Simulation summary

PBE run on tetragonal YPO4 (space group I4_1/amd, tetragonal), on the lattice of YVO4 finished: calculated smallest direct gap = 5.147 eV; vs observed: unstrained YPO4 (I41/amd): optical gap 8.55 eV (powder, 7 K, exciton peak in VUV luminescence excitation spectrum)
r2SCAN run on rock-salt ScP, at 16 GPa finished: density of states within about 0.2 eV of the Fermi level = 0.110 states/eV per atom, Drude plasma energy (mean over directions) = 3.454 eV, resistivity times mean free path, ρλ (mean over directions) = 34.44 10⁻¹⁶ Ω m²
r2SCAN run on AuCd (space group P63/mmc), on the lattice of AuSn (remark: without LO-TO splitting) finished: top optical phonon = 141 cm-1
PBEsol run on MoP (space group P-6m2), at 4 GPa finished: phonon-limited resistivity at 300 K = 9.6 μΩ cm
PBEsol run on CdZnSeTe (space group R3m) finished: elastic constant C44 = 16.29 GPa, Poisson's ratio (Hill average) = 0.336, longitudinal speed of sound in a polycrystal = 3.561 km/s, transverse speed of sound in a polycrystal = 1.769 km/s, elastic Debye temperature = 194.4 K
PBE+SOC run on cubic Au-Cu-In compound AuCuIn (space group F-43m, cubic) (remark: doubtful: it includes the strain energy of another functional's geometry) finished: energy of formation = 0.00 eV/atom
PET-OMAD-S (machine-learned potential) run on cubic Hf-Ni-Ga compound HfNi2Ga (space group Fm-3m, cubic) finished: longitudinal speed of sound in a polycrystal = 4.326 km/s, transverse speed of sound in a polycrystal = 1.791 km/s, elastic Debye temperature = 253.1 K
PBEsol run on ZnGeN2 (space group R3m) finished: shear modulus (Hill average) = 79.27 GPa, Young's modulus (Hill average) = 204.9 GPa, elastic constant C11 = 290.3 GPa, elastic constant C12 = 117.3 GPa, elastic constant C13 = 85.75 GPa, elastic constant C33 = 320.0 GPa
PBEsol run on cubic Na4H3I (space group Pm-3m, cubic) (remark: doubtful: the cell and its end members may not have kept one structure) finished: energy of mixing from NaI and NaH in the Fm-3m structure = 214.3 meV/atom
PBEsol run on tetragonal ordered Al0.5Sc0.25In0.25N (space group P4mm, tetragonal) finished: shear modulus (Hill average) = 140.8 GPa, Young's modulus (Hill average) = 344.4 GPa, elastic constant C11 = 427.6 GPa, elastic constant C12 = 59.94 GPa, elastic constant C13 = 136.2 GPa
PBEsol run on tetragonal TiSi2C3 (space group I-4m2, tetragonal), +1% biaxial strain in the (001) plane finished: bulk modulus = 191 GPa
PET-MAD-S 1.6 (machine-learned potential) run on O3-NaRhO2, +2% biaxial strain in the (0001) plane finished: energy relative to the unstrained cell = 6.691 meV/atom, mean in-plane stress, positive in tension = 4.966 GPa